{"formula": "TiGeO4", "sg": "P21/c", "case": "uniaxial strain ε = -3% along [100]", "xc": "GGA-PBEsol", "remark": "without LO-TO splitting", "highest phonon wavenumber at q = 0 (without LO–TO splitting) [cm-1]": 805}
{"formula": "YTaO4", "sg": "P21/c", "xc": "MS2", "effective mass of electrons [m_0]": 0.65}
{"formula": "Mg2Cd4Se3Te3", "sg": "P3m1", "case": "uniaxial strain ε = -0.8% along [11-20]", "xc": "r2SCAN meta-GGA", "calculated electronic band gap [eV]": 0.93}
{"formula": "Heusler TiRu2Al", "sg": "Fm-3m", "xc": "PW91", "density of electronic states g(E) within roughly 0.2 eV on either side of the Fermi level [states/eV per atom]": 0.903, "average electron speed at the Fermi level [10⁵ m/s]": 3.308}
{"formula": "monoclinic Li2CO3", "case": "-2.25% biaxial strain in (100), no Poisson relaxation", "observed": "unstrained Li2CO3 (monoclinic, C2/c): refractive index 1.43 (at 589 nm, lower of two listed values)", "xc": "GGA-PBE", "minimum optical phonon frequency ω_min at the Γ point (imaginary modes negative) [cm-1]": 95.17, "direction-averaged optical dielectric constant": 2.427, "long-wavelength index of refraction (isotropic average)": 1.558}
{"formula": "Pb4C3Ge", "sg": "P-4m2", "case": "pressurized to 4 GPa", "xc": "GGA-PBE", "atomic volume [Å^3/atom]": 21.3}
{"formula": "Hf3Zr3N4O6", "sg": "Cm", "xc": "AM05", "calculated lowest direct band-gap energy E_dir [eV]": 2.933}
{"formula": "Ti2P2As3Br3", "sg": "Cm", "case": "constrained to the Ti2P2As3I3 lattice", "xc": "DFT-LDA", "density of electronic states g(E) within roughly 0.2 eV on either side of the Fermi level [states/eV per atom]": 0.449}
{"formula": "defect chalcopyrite CdGa2Te4", "sg": "I-4", "observed": "volume 31.32 Å³/atom (diffraction)", "xc": "DFT-LDA", "atomic volume [Å^3/atom]": 30.1}
{"formula": "Fe2Co2N", "sg": "P4/mmm", "case": "(001) in-plane biaxial strain of -3.6%", "xc": "GGA-PBE", "remark": "doubtful", "total energy per atom referenced to zero strain [meV/atom]": 38.13}
{"formula": "ZrO2", "sg": "P42/nmc", "observed": "band gap 5.8 eV (tetragonal)", "xc": "HSE06@PBE", "calculated electronic band gap [eV]": 6.07}
{"formula": "CrVO4-type PVO4", "sg": "Cmcm", "case": "no spin", "observed": "PVO4 (Cmcm): a = 5.232, b = 7.774, c = 6.285 Å (diffraction, on the paper's own axes)", "xc": "GGA-PBEsol", "unit cell dimension a [Å]": 5.463, "lattice parameter b [Å]": 7.880, "cell parameter along the c axis [Å]": 5.540, "ρ [g/cm^3]": 4.064, "mean nearest-neighbor separation [Å]": 1.607}
{"formula": "TiWO5", "sg": "I4mm", "xc": "DFT-LDA", "remark": "doubtful", "directional harmonic mean hole mass ⟨1/m_h*⟩⁻¹ [m_0]": 1.419}
{"formula": "W", "sg": "Im-3m", "case": "(110) in-plane biaxial strain of +1.5%", "observed": "unstrained W (Im-3m): volume 15.85 Å³/atom (diffraction)", "xc": "PET-MAD-S 1.6 (machine-learned potential)", "atomic volume [Å^3/atom]": 16.2}
{"formula": "KScHf2O6", "sg": "Amm2", "xc": "r2SCAN meta-GGA", "remark": "doubtful", "effective mass of electrons [m_0]": 2.27}
{"formula": "GaBP2", "sg": "R3m", "case": "(0001) in-plane biaxial strain of -4.5%", "xc": "r2SCAN meta-GGA", "unit cell dimension a [Å]": 3.369, "cell parameter along the c axis [Å]": 17.89, "ρ [g/cm^3]": 4.037, "mean nearest-neighbor separation [Å]": 2.043, "shortest Ga nearest-neighbour distance [Å]": 2.213, "maximum first-shell Ga–neighbour separation r_max [Å]": 2.329}
{"formula": "2H-CuAlO2", "sg": "P63/mmc", "case": "(0001) in-plane biaxial strain of +2.4%", "xc": "GW (G0W0@PBE)", "calculated lowest direct band-gap energy E_dir [eV]": 3.143}
{"formula": "SnZr2CGe2", "sg": "I-4m2", "case": "(001) in-plane biaxial strain of -3%", "xc": "GGA-PBEsol", "atomic volume [Å^3/atom]": 22.9}
{"formula": "Mg6LuSc", "sg": "P-6m2", "xc": "r2SCAN+rVV10", "density of electronic states g(E) within roughly 0.2 eV on either side of the Fermi level [states/eV per atom]": 0.804}
{"formula": "TiPb2NbO6", "sg": "Pmm2", "xc": "r2SCAN meta-GGA", "ρ [g/cm^3]": 8.392, "mean nearest-neighbor separation [Å]": 2.098, "unit cell dimension a [Å]": 4.010, "lattice parameter b [Å]": 8.018, "cell parameter along the c axis [Å]": 4.007, "average Ti-site bond length (6 nearest neighbors) [Å]": 2.000}
{"formula": "Mg3ZnSe4", "sg": "Pm-3m", "xc": "SevenNet-l3i5 (machine-learned potential)", "atomic volume [Å^3/atom]": 20.6}
{"formula": "Al3Sn", "sg": "Pm-3n", "xc": "GGA-PBEsol", "remark": "doubtful", "density of electronic states g(E) within roughly 0.2 eV on either side of the Fermi level [states/eV per atom]": 0.590}
{"formula": "KScSn2O6", "sg": "P4/mmm", "xc": "MACE-MPA-0 (machine-learned potential)", "remark": "without LO-TO splitting", "highest phonon wavenumber at q = 0 (without LO–TO splitting) [cm-1]": 789}
{"formula": "Al2CS", "sg": "R3m", "xc": "GGA-PBE", "elastic stiffness c33 [GPa]": 140.3, "elastic stiffness c44 [GPa]": 42.30}